| compound | symmetry | case | theory | remark | result | lab value |
|---|---|---|---|---|---|---|
| bismuth gallium tungsten oxide BiGaWO6 | P312, #149 | - | LDA | - | hole mass (harmonic mean over directions) 0.552 m_e | - |
| Li3MoO3F3 | R3, #146 | - | WC | doubtful: it includes the strain energy of another functional's geometry | formation energy -2.58 eV/atom | - |
| lithium selenide LiSe2 | Pa-3, #205 | - | HSE | - | volume 21.5 Å³/atom | - |
| MnPt2Se6 | C2/m | no spin | rev-vdW-DF2 | - | energy relative to the ferromagnetic start 993.2 meV per Mn atom | - |
| NiAs-type PtSn | P63/mmc, #194 | [11-20], [1-100] shear strain component = +1.2% | r²SCAN | - | mean distance to the nearest neighbour 2.748 Å; shortest distance from Sn to its first shell of neighbours 2.755 Å; longest distance from Sn to its first shell of neighbours 2.757 Å | - |
| La2Y4Li5Cu intermetallic | I4/mmm, #139 | - | SevenNet-l3i5 (machine-learned potential) | - | formation energy 0.12 eV/atom | - |
| Ba3Al2In4 intermetallic | C2/m, #12 | at 6 GPa | HSE | - | density of states within about 0.2 eV of the Fermi level 0.348 states/eV per atom | - |
| Hf2SnSSe5 | P3m1, #156 | biaxially strained by -2% in the (0001) plane | r2SCAN+rVV10 | - | electron effective mass 0.40 m_e | - |
| InPF6 | R-3, #148 | - | HSE | - | formation energy -2.57 eV/atom | - |
| C8H16N2O8S2 | P-1, #2 | uniaxial [001] strain of -1.5% | vdW-DF-cx | - | calculated smallest direct gap 3.303 eV | - |
| Hf3Zr3Ge2Si | P-62m, #189 | - | LDA | - | density of states within about 0.2 eV of the Fermi level 0.606 states/eV per atom | - |
| Pd3Ag2 intermetallic | P4/mmm, #123 | biaxially strained by -1% in the (001) plane | PET-OMat-S (machine-learned potential) | - | energy relative to the unstrained cell 1.112 meV/atom; mean in-plane stress, positive in tension -1.066 GPa | - |
| Zr5TaSiC3 | P3m1 | on the lattice of Ti5TaSiC3 | GGA-PBEsol | - | reflectance at 589 nm 51.46 %; refractive index at 589 nm 3.631; extinction coefficient at 589 nm 2.911; refractive index at 193 nm 1.662; extinction coefficient at 193 nm 2.264 | - |
| BaSiS3 | C2/m | - | r²SCAN | - | calculated smallest direct gap 3.510 eV | - |
| rubidium tantalum niobium oxide Rb2TaNbO6 | Imm2, #44 | [010], [100] shear strain component = +1.12% | GLLB-SC | - | calculated band gap 4.74 eV | - |
| Ce2FeNiN | P4/mmm | - | r²SCAN | - | density of states within about 0.2 eV of the Fermi level 1.780 states/eV per atom; shear modulus (Hill average) 30.75 GPa; Young's modulus (Hill average) 85.22 GPa; elastic constant C11 182.9 GPa; elastic constant C12 75.38 GPa; elastic constant C13 76.01 GPa | - |
| CoCu11 | C2/m | - | GGA-PBEsol | - | formation energy 0.05 eV/atom | - |
| C4H9Cl2F3O3PSeSb | P21/c, #14 | constrained to the C4H9Cl2F3O3PSSb lattice | vdW-DF-cx | - | electron effective mass 2.18 m_e | - |
| Co15AgSn4 intermetallic | P4/mmm, #123 | - | HSE | - | magnetic moment 1.37 μB/atom | - |
| silver tin antimonide AgSnSb | P3m1, #156 | +1% equibiaxial strain in (0001), other strain components zero | HSE12s | - | calculated band gap 0.00 eV | - |
| γ-germanium(II) telluride | Pnma, #62 | at 2 GPa | HSE | doubtful | calculated band gap 0.27 eV | GeTe (amorphous) at ambient pressure: optical gap = 0.7 eV (amorphous) |
| lead hafnium zirconium oxide Pb2HfZrO6 | Fm-3m, #225 | - | SevenNet-l3i5 (machine-learned potential) | without LO-TO splitting | highest zone-center phonon 808 cm-1 | - |
| NiPtGe4 | P21212 | - | GGA-PBEsol | - | calculated band gap 0.00 eV | - |
| Ta5W3 intermetallic | Im-3m, #229 | - | r²SCAN | - | volume 17.1 Å³/atom | - |
| Ti5Se6Te4 | P-3m1 | - | HSE | - | calculated band gap 0.00 eV | - |
| Mg2ZnCoF8 | P-1 | - | PET-OMat-S (machine-learned potential) | - | volume 11.8 Å³/atom | - |
| Ti5In3 | Cmmm | - | GGA-PBEsol | - | volume 18.0 Å³/atom | - |
| rubidium lithium chromium oxide RbLi2CrO4 | I-42m, #121 | ferromagnetic (101) sheets with alternating magnetization | LDA+U | doubtful: it includes the strain energy of another functional's geometry | energy relative to the ferromagnetic start -0.65 meV per Cr atom | - |
| Hf2PtSe3Te3 | Cm, #8 | +1.6% uniaxial deformation along [100], cell otherwise fixed | BEEF-vdW | - | calculated band gap 0.36 eV | - |
| barium zirconium hafnium oxide BaZrHf2O7 | C2, #5 | - | AM05 | doubtful | hole mass (harmonic mean over directions) 2.165 m_e | - |
| B2 iron monoaluminide | - | [001], [110] shear strain component = +4.5% | GGA-PBEsol | - | density of states within about 0.2 eV of the Fermi level 1.109 states/eV per atom; mean Fermi velocity 3.116 10⁵ m/s; spin polarisation near the Fermi level -72.54 %; largest spin moment on one atom 0.703 μB; energy relative to the unstrained cell 10.96 meV/atom; shear stress 6.829 GPa | unstrained FeAl (Pm-3m): ordered moment = 0 μB (for Fe) |
| fluorite-type plumbic oxide | - | - | HSE | - | density of states within about 0.2 eV of the Fermi level 0.155 states/eV per atom; mean Fermi velocity 2.184 10⁵ m/s | - |